Simulation summary

According to MACE-MPA-0 (machine-learned potential), SrCaPb2O6 (P4/mmm) has a formation enthalpy of -1.69 eV/atom. At the PBE+U level, Cr2SeO5 (C2/m) shows a lattice parameter along the a axis of 9.927 Å, a b-axis length of 6.816 Å, a lattice parameter c of 8.169 Å and a β angle of the conventional unit cell of 121.5 °. According to DFT-PBE, RuCoRh (P3m1) has a total magnetic moment per atom of 0.52 Bohr magnetons per atom. According to PET-MAD-S 1.6 (machine-learned potential), In4GaP5 (R3m) has a compression modulus of 67 GPa. At the DFT-PBE level, GdFeO3-type lanthanum vanadite (spins alternating (010) planes) shows a crystal density of 6.493 g cm⁻³ and an avg. NN distance r_NN of 2.088 Å. At the DFT-PBE level, TaV2CN2 (Amm2) shows a crystal density of 9.253 g cm⁻³, an avg. NN distance r_NN of 2.129 Å, a lattice parameter along the a axis of 2.739 Å, a b-axis length of 8.575 Å, a lattice parameter c of 4.933 Å and an average V-site bond length (6 nearest neighbors) of 2.122 Å. According to DFT-PBE, CuPt-ordered Ga2SbAs (R3m) (remark: doubtful) has a density of states N(E) averaged over approximately E_F ± 0.2 eV of 0.023 states/eV per atom. At the PET-OMAD-S+D3(BJ) (machine-learned potential) level, trigonal selenium (-4.5% uniaxial strain along [1-100], other dimensions held) shows a lowest zone-centre optic mode frequency (negative when imaginary) of 118.1 cm^-1. Experimentally, unstrained Li2CoCl4 (Cmmm) has a saturation moment per atom of 0.34 μB (powder, in a saturating field, 2.5 K, SQUID magnetisation at 70 kOe). At the DFT-r2SCAN level, Li2CoCl4 (Cmmm) (-4.5% biaxial strain in the (001) plane) shows a total magnetic moment per atom of 0.43 Bohr magnetons per atom. Experimentally, CdTe (zincblende, F-43m) has a density of 5.87 g/cm³. According to DFT-PBE, cinnabar-type cadmium telluride has a crystal density of 6.173 g cm⁻³, an avg. NN distance r_NN of 2.892 Å, a lattice parameter along the a axis of 4.621 Å, a lattice parameter c of 10.48 Å and a closest interatomic contact involving cadmium of 2.892 Å. At the MACE-MPA-0 (machine-learned potential) level, CeTiO2S (P4/mmm) shows a formation enthalpy of -2.58 eV/atom. According to DFT-PBE, CaZnAsI (Pmm2) (remark: doubtful: it includes the strain energy of another functional's geometry) has a formation enthalpy of -0.76 eV/atom.